First-principles data

La2NiZnC (P4/mmm); r2SCAN+rVV10; cell volume per atom: 20.9 Å^3/atom
ordered Mg0.5Zn0.5O (P4/mmm), -3% uniaxial deformation along [110]; rigid-ion Morse (force field); cell volume per atom: 9.2 Å^3/atom
MnNi3S4 (P-43m); r2SCAN+rVV10; cell volume per atom: 16.4 Å^3/atom
ZnTe (P-3m1); DFT (LDA); cell volume per atom: 26.5 Å^3/atom; vs experiment: ZnTe (F-43m): volume 28.22 Å³/atom (diffraction)
Fe2MnCo5Al4 (I4/mmm); DFT (PBEsol); cell volume per atom: 11.4 Å^3/atom
TiNb2CN2 (Cm); DFT (r2SCAN); cell volume per atom: 10.7 Å^3/atom
InGaAlP3 (P3m1), under biaxial strain of +1% in the (0001) plane; PET-OMAD-S (machine-learned potential); cell volume per atom: 22.3 Å^3/atom
ordered NaMgSb0.5P0.5 (P4/nmm), (2,2) superlattice; DFT (r2SCAN); cell volume per atom: 24.2 Å^3/atom